When Li2MgSb [Fm-3m] is calculated with DFT-PBE, the calculated band gap is 0.00 eV. We ran DD-RSH-CAM with spin-orbit coupling on CsLiGa2Br6 [R3] and found that its calculated band gap is 5.26 eV. We ran DFT-HSE06 on RbTaF6 [R-3] and found that its calculated band gap is 8.64 eV. We ran r2SCAN+rVV10 on Mg2Pb6Ge11O30 [R-3, No. 148] and found that its calculated band gap is 0.71 eV. We ran r2SCAN+rVV10 on RbPbCl3 [Cmmm] and found that its calculated band gap is 3.42 eV. Measurements on Hg2GeSe4 (I-4) find a band gap of 1.17 eV (powder, UV-vis diffuse reflectance). We ran DFT-HSE06 on Hg2GeSe4 [I-4, No. 82] and found that its calculated band gap is 1.26 eV. When MgK2SbI [Pmmn, No. 59] is calculated with DFT-HSE06, the calculated band gap is 1.58 eV. We ran DFT-PBE on Ce4B2N5 [C2/m, No. 12] and found that its calculated band gap is 0.00 eV.